DFT results

Q: What does SevenNet-0 (machine-learned potential) give for rhombohedral AsGaInSb (R3m)?
A: The formation energy is -0.2 eV/atom.

Task: estimate the GGA-PBE result for orthorhombic O<sub>5</sub>TiW (Pmc2<sub>1</sub>) (+2% (001) biaxial strain, out-of-plane dimension fixed).
Answer: energy relative to the unstrained cell 1.580 meV/atom and mean in-plane stress, positive in tension 1.020 GPa

Task: estimate the GGA-PBEsol result for trigonal AlIn<sub>2</sub>N<sub>6</sub>Sc<sub>3</sub> (P3m1).
Answer: density 5.889 g/cm³, mean distance to the nearest neighbour 2.217 Å, lattice constant a 3.163 Å, lattice constant c 15.47 Å and mean distance from the Al site to its 6 nearest neighbours 2.135 Å

Task: estimate the GGA-PBEsol result for HfSi2C2Sn (P3m1).
Answer: volume 15 Å³/atom

Q: What does DFT-LDA give for cubic AgAuMg<sub>2</sub> (Fm-3m)?
A: The lowest optical phonon at the zone centre (negative if imaginary) is 81.37 cm⁻¹.

Q: What does PBE+D3(BJ) give for Ge4SSe7 (C2)?
A: The calculated band gap is 1.7 eV.

Q: What does DFT-LDA give for monoclinic CN<sub>2</sub>Ti<sub>2</sub>V (C2/m) (-1.5% (100) biaxial strain, out-of-plane dimension fixed)?
A: The density of states within about 0.4 eV of the Fermi level is 0.410 states/eV per atom, the energy relative to the unstrained cell is 9.820 meV/atom and the mean in-plane stress, positive in tension is -12.02 GPa.

Task: estimate the GGA-PBE result for rocksalt strontium monotelluride (Fm-3m).
Answer: mean electronic relative permittivity 5.939, long-wavelength refractive index (mean over directions) 2.437 and birefringence (extraordinary less ordinary index) 0.000
Experimentally, it has a refractive index of 2.367 (at 656 nm).

Task: estimate the PBE+U result for orthorhombic F<sub>7</sub>KNi<sub>2</sub>Zn (Imma).
Answer: largest spin moment on one atom 1.840 μB

Task: estimate the B3LYP result for cubic F<sub>6</sub>K<sub>2</sub>MgNi (Fm-3m) (under 5 GPa pressure).
Answer: largest spin moment on one atom 1.775 μB

Q: What does GGA-PBEsol give for Co3Ag3Al2 (Fmmm)?
A: The density of states within about 0.2 eV of the Fermi level is 0.966 states/eV per atom, the spin polarisation near the Fermi level is -71.28 % and the largest spin moment on one atom is 1.234 μB.

Task: estimate the GGA-PBEsol result for tetragonal GeO<sub>8</sub>SiZr<sub>2</sub> (I-4).
Answer: density 5.633 g/cm³, mean distance to the nearest neighbour 1.789 Å, lattice constant a 4.803 Å and mean distance from the Zr site to its 8 nearest neighbours 2.200 Å

Q: What does r2SCAN meta-GGA give for orthorhombic FeMg<sub>3</sub>O<sub>8</sub>Si<sub>2</sub> (Pmc2<sub>1</sub>) (under uniaxial strain of +1.5% in the [010] direction)?
A: The electron effective mass is 2.78 m_e.

Q: What does r2SCAN meta-GGA give for hexagonal Al<sub>5</sub>Nb (P6<sub>3</sub>22)?
A: The lowest optical phonon at the zone centre (negative if imaginary) is 126.4 cm⁻¹.

Task: estimate the DFT-LDA result for SnReS2Se2 (P3m1).
Answer: density of states within about 0.4 eV of the Fermi level 0.458 states/eV per atom

Task: estimate the PBE+D3(BJ) result for hexagonal hafnium(IV) selenide (P6<sub>3</sub>mc).
Answer: density 7.564 g/cm³, mean distance to the nearest neighbour 2.666 Å, lattice constant a 3.716 Å, lattice constant c 12.35 Å and mean distance from the Se site to its 3 nearest neighbours 2.667 Å
In the lab, HfSe2 (P-3m1) shows a density of 7.46 g/cm³.

Q: What does LAK give for trigonal S<sub>5</sub>SeZn<sub>6</sub> (P3m1)?
A: The hole mass (harmonic mean over directions) is 0.505 m_e.

Q: What does PET-OMAD-S (machine-learned potential) give for orthorhombic Sn<sub>2</sub>Ti<sub>2</sub>Zn<sub>2</sub>Zr (Fmmm)?
A: The volume is 18 Å³/atom.

Q: What does AM05 give for V2O5 (Cmmm)?
A: The volume is 11 Å³/atom.
Experiment gives V2O5 (Pmmn) a volume of 12.91 Å³/atom (diffraction).

Q: What does RPBE+D3 give for orthorhombic AlGaNP (Pmc2<sub>1</sub>) (biaxially strained by +0.75% in the (001) plane)?
A: The calculated band gap is 0.3 eV.

Task: estimate the MACE-MPA-0 (machine-learned potential) result for orthorhombic O<sub>6</sub>Sr<sub>2</sub>TiZr (Amm2) (input structure: Amm2 (No. 38)).
Answer: bulk modulus 123 GPa

Q: What does GGA-PBEsol give for RhCo (Pm)?
A: The density of states within about 0.2 eV of the Fermi level is 1.416 states/eV per atom, the spin polarisation near the Fermi level is -12.36 % and the largest spin moment on one atom is 1.707 μB.

Q: What does PBE+D3(BJ) give for orthorhombic AlGaN<sub>2</sub> (Pmn2<sub>1</sub>)?
A: The volume is 11 Å³/atom.

Q: What does r2SCAN meta-GGA give for rhombohedral MgSe<sub>2</sub>Zn (R-3m)?
A: The formation energy is -1.0 eV/atom.

Q: What does GGA-PBEsol give for trigonal CN<sub>2</sub>Nb<sub>3</sub> (P-3m1) (biaxially strained by +1.2% in the (0001) plane)?
A: The lattice constant a is 3.145 Å, the lattice constant c is 7.560 Å, the density is 8.174 g/cm³, the mean distance to the nearest neighbour is 2.199 Å, the shortest distance from C to its first shell of neighbours is 2.198 Å and the longest distance from C to its first shell of neighbours is 2.198 Å.

Task: estimate the SevenNet-l3i5 (machine-learned potential) result for rhombohedral Hg<sub>2</sub>O<sub>5</sub>Zn<sub>3</sub> (R3m).
Answer: formation energy -0.9 eV/atom

Task: estimate the GGA-PBEsol result for an atomically thin sheet of SSeSn (remark: without LO-TO splitting).
Answer: highest zone-center phonon 326 cm-1

Q: What does PET-OMat-S (machine-learned potential) give for Heusler MnRu<sub>2</sub>Si (Fm-3m) (+3% (001) biaxial strain, out-of-plane dimension fixed)?
A: The energy relative to the unstrained cell is 33.90 meV/atom and the mean in-plane stress, positive in tension is 13.31 GPa.

Q: What does GGA-PBEsol give for trigonal Bi<sub>3</sub>Br<sub>2</sub>Ca<sub>6</sub>Cl (P31m) (remark: doubtful)?
A: The hole mass (harmonic mean over directions) is 0.659 m_e.

Task: estimate the LAK result for trigonal LuO<sub>3</sub>Y (P3m1) (biaxially strained by -1.5% in the (0001) plane).
Answer: calculated smallest direct gap 4.907 eV

Q: What does GGA-PBE give for an atomically thin sheet of Nb<sub>2</sub>TaTe<sub>6</sub>?
A: The density of states within about 0.2 eV of the Fermi level is 0.671 states/eV per atom.

Q: What does GGA-PBEsol give for tetragonal HfO<sub>6</sub>Pb<sub>2</sub>Sn (P4/mmm) (under 16 GPa pressure)?
A: The lattice constant a is 3.997 Å, the lattice constant c is 7.932 Å, the density is 10.58 g/cm³, the mean distance to the nearest neighbour is 2.151 Å, the shortest distance from Hf to its first shell of neighbours is 1.996 Å and the longest distance from Hf to its first shell of neighbours is 1.998 Å.